Task: estimate the DFT-HSE06 result for MgCd3Zn2Te6 (P3m1).
Answer: calculated energy band gap 1.74 eV

Q: What does HISS+SOC give for CH3Cl (P21/c)?
A: The calculated energy band gap is 7.68 eV.

Q: What does DFT-HSE06 give for In3PAs2 (Imm2) (+1.6% biaxial strain in the (001) plane)?
A: The calculated energy band gap is 0.50 eV.
When unstrained In3PAs2 (alloy, F-43m) is measured, the band gap is 0.7 eV (0 K, transmission edge and photoluminescence).

Task: estimate the MN15 result for ordered Cu2Hf0.5Zr0.5Se3 (Pm) (+1.6% uniaxial strain along [010]).
Answer: calculated energy band gap 2.76 eV

Q: What does DFT-HSE06 give for BaYNaSe3 (Cmcm)?
A: The calculated energy band gap is 2.40 eV.

Q: What does DFT-r2SCAN give for Ge2SnS2Te (P-3m1) (remark: doubtful: the gap is so narrow that the bands may be crossed or inverted)?
A: The calculated energy band gap is 0.05 eV.

Q: What does DFT-PBEsol give for MgHgMn2Te4 (R3m) (remark: not the ground state; doubtful: the gap is so narrow that the bands may be crossed or inverted)?
A: The calculated energy band gap is 0.07 eV.

Q: What does PBEsol+D3 give for Rb2KAg3Sb2 (R-3m)?
A: The calculated energy band gap is 1.34 eV.